Benchmark for CaCdGe (P-62m)

Lattice constant c. Experiment gives 4.479 Å (hexagonal P-62m, powder XRD). Calculations give 4.373 Å with DFT-LDA, 4.419 Å with GGA-PBEsol and 4.475 Å with r²SCAN.

Lattice constant a. Experiment gives 7.306 Å (hexagonal P-62m, powder XRD). Calculations give 7.215 Å with GGA-PBEsol, 7.316 Å with r²SCAN and 7.14 Å with DFT-LDA.